* PbLi₂GeS₄ (I4̄2m): MS2 E_f -0.90 eV atom⁻¹
* cubic silicon hexaboride: DFT-LDA E_f 0.48 eV atom⁻¹ [observed: SiB6 (phase not stated): formation enthalpy = -122 kJ/mol]
* FeB-type manganese monoboride (Pnma): r2SCAN+D3 E_f -0.51 eV atom⁻¹ [observed: formation enthalpy = -75.3 kJ/mol (orthorhombic, 298.15 K)]
* Al₂Co₃Si₃O₁₂ (Ia3̄d): r2SCAN meta-GGA E_f -2.51 eV atom⁻¹
* iron(II) oxide (Fm3̄m): DFT (PBE) E_f -0.87 eV atom⁻¹ [observed: formation enthalpy = -272 kJ/mol, or -1.41 eV/atom (wüstite, 298.15 K, actual composition about Fe0.95O)]
* B11 AuTi (P4/nmm): vdW-DF-cx E_f -0.47 eV atom⁻¹
* wurtzite AlN (P63mc): revPBE E_f -1.24 eV atom⁻¹ [observed: formation enthalpy = -318 kJ/mol, or -1.65 eV/atom (298 K, Kubaschewski thermochemical tables)]
* orthorhombic IrV: AM05 E_f -0.52 eV atom⁻¹
* Tl2O3 (Ia-3): vdW-DF3-opt2 E_f -0.79 eV atom⁻¹ [observed: formation enthalpy = -390.6 kJ/mol (298 K)]
* Ce2O3 (P-3m1): r2SCAN meta-GGA E_f -3.65 eV atom⁻¹ [observed: formation enthalpy = -1796.2 kJ/mol, or -3.7233 eV/atom (298 K)]
* Cu4O3 (I41/amd): HSEsol E_f -0.64 eV atom⁻¹
* Cr₂Ca₃Si₃O₁₂ (Ia3̄d): optB86b-vdW E_f -2.94 eV atom⁻¹ [observed: formation enthalpy = -6034.6 kJ/mol, or -3.1272 eV/atom (uvarovite, 298 K)]
* Au₂Ti (I4/mmm): revPBE+D3 E_f -0.47 eV atom⁻¹
* B33 NiZr: HSE06 hybrid DFT E_f -0.45 eV atom⁻¹ [observed: formation enthalpy = -97.1 kJ/mol, or -0.503 eV/atom (powder, calorimetry)]
* NaInTe₂O₆ (Pbca): HSEsol E_f -1.37 eV atom⁻¹
* rock-salt hafnium carbide: BLYP E_f -0.90 eV atom⁻¹ [observed: formation enthalpy = -1.087 eV/atom (fcc)]